Calculated properties

Calculations on Cu₂Co₈NbTa in P4̄m2, no. 115 (1 + 1 superlattice) with PBEsol yield a near-Fermi-level density of states (DOS, window half-width ≈ 0.4 eV) of 1.268 states/eV per atom, a spin polarisation of the electronic states near the Fermi level of -41.67 % and a maximum site-projected spin moment of 0.645 μ_B.
Calculations on Sr₂CaNBi in P4/mmm, no. 123 with PET-MAD-S 1.6 (machine-learned potential) yield a V/N of 26.9 A^3/atom.
With TPSS, we obtain for SiGe in P2₁, no. 4 (2 + 2 superlattice) a V/N of 19.5 A^3/atom.
Calculations on Ni₈FeCr in P4/n, no. 85 (2 + 2 superlattice) with SevenNet-l3i5 (machine-learned potential) yield a bulk modulus K of 200 GPa.
With PBEsol, we obtain for Ni₄RhTi in F4̄3m, no. 216 a V/N of 11.6 A^3/atom.
With PBEsol, we obtain for In₄AuAg in P6̄m2, no. 187 (3 + 3 superlattice) a V/N of 22.1 A^3/atom.
With r2SCAN-L, we obtain for IrCrNb₂ in P4/mmm, no. 123 a near-Fermi-level density of states (DOS, window half-width ≈ 0.4 eV) of 0.748 states/eV per atom.
Calculations on Hf₆GeBi₂ in P6̄, no. 174 with PBEsol yield a V/N of 21.6 A^3/atom.
Calculations on NbTaB₄ in P6/mmm, no. 191 (2 + 2 superlattice) with PBEsol yield a V/N of 9.1 A^3/atom.
As measured, MnWO4 (monoclinic, P2/c) has a formation enthalpy of -1305 kJ/mol (298 K). Calculations on MnWO₄ in Cmcm, no. 63 with r²SCAN (remark: not the ground state; doubtful) yield a formation energy from the elements of -2.24 eV atom⁻¹.
With RPA@r2SCAN, we obtain for InSeH in Pm, no. 6 a formation energy from the elements of -0.40 eV atom⁻¹.
Calculations on CsBrCl₂ in R3̄m, no. 166 with SevenNet-l3i5 (machine-learned potential) yield a formation energy from the elements of -1.15 eV atom⁻¹.
With HSEsol, we obtain for a nanosheet of FeCl₂ (two layers, parallel, Cl over Fe) a total magnetic moment per atom of 1.33 Bohr magnetons per atom.
With r²SCAN, we obtain for Ga₄Co₂Mg₂SrBa in P4/mmm, no. 123 (2 + 2 superlattice) a V/N of 21.0 A^3/atom.
Calculations on Ga2Al2P3Sb in P3m1 with MACE-MPA-0 (machine-learned potential) yield a formation energy from the elements of -0.40 eV atom⁻¹.
Calculations on HfZr2Rh3 in Immm with vdW-DF2 yield a near-Fermi-level density of states (DOS, window half-width ≈ 0.4 eV) of 0.538 states/eV per atom.
Calculations on SnHf₂ in I4/mcm, no. 140 with LAK yield a calculated E_gap of 0.00 eV.
Calculations on AgHf in P4/nmm, no. 129 with r²SCAN yield a calculated E_gap of 0.00 eV.
Calculations on Hf2Ta2InGa in P2/m (1 + 1 superlattice) with r²SCAN yield a mass density of 12.97 g/cc, a mean nearest-neighbor separation of 2.892 angstrom, an a-axis lattice constant of 7.641 angstrom, a length of lattice vector b of 3.187 angstrom, a lattice constant c of 10.23 angstrom and a conventional unit cell angle β of 111.8 deg.
Calculations on FeNiZn4CdAg in Pmm2 (2 + 2 superlattice) with PBEsol yield a mean nearest-neighbour (NN) distance of silver for a coordination number of 12 of 2.686 angstrom.
Calculations on Mo₃Nb in P4/mmm, no. 123 with r²SCAN yield a V/N of 16.2 A^3/atom.
With r2SCAN+rVV10, we obtain for CoIrW₂ in P4/mmm, no. 123 (remark: doubtful: it includes the strain energy of another functional's geometry) a formation energy from the elements of -0.05 eV atom⁻¹.
With EAM (force field), we obtain for AuPtAg₄ in P3̄m1, no. 164 (4 + 4 superlattice) a V/N of 16.3 A^3/atom.
Calculations on HfS₂ in P6₃/mmc, no. 194 with r2SCAN+rVV10 (remark: doubtful: it includes the strain energy of another functional's geometry) yield a formation energy from the elements of -1.64 eV atom⁻¹.
With r2SCAN+rVV10, we obtain for AlGa₂Ni₂ in P3̄m1, no. 164 a formation energy from the elements of -0.51 eV atom⁻¹.
Experimentally, TiSe2 (1T, normal (undistorted) phase, P-3m1) has a band gap of 0.08 eV (single crystal, ARPES). Calculations on TiSe₂ in Fd3̄m, no. 227 with HSE06 yield a calculated E_gap of 0.00 eV.
Calculations on ZnSc₂Se in Cmcm, no. 63 with r²SCAN yield a near-Fermi-level density of states (DOS, window half-width ≈ 0.4 eV) of 0.636 states/eV per atom.
With HSE06, we obtain for AuCdTi₄ in P4/mmm, no. 123 (1 + 1 superlattice) a near-Fermi-level density of states (DOS, window half-width ≈ 0.4 eV) of 0.477 states/eV per atom.
With r²SCAN, we obtain for Y₂SrSe₂S₂ in P2/m, no. 10 (1 + 1 superlattice) (remark: doubtful) a hole conductivity effective mass (directional harmonic mean) of 0.608 m0.
With PBEsol, we obtain for W₂TiTa in P4/mmm, no. 123 (1 + 1 superlattice) a bulk modulus K of 234 GPa.
Calculations on Zn2SiGeP2Sb2 in P1 (1 + 1 superlattice) with r²SCAN yield a V/N of 23.3 A^3/atom.
Calculations on Ag₃InSb in Pmmn, no. 59 with r²SCAN yield a near-Fermi-level density of states (DOS, window half-width ≈ 0.4 eV) of 0.298 states/eV per atom.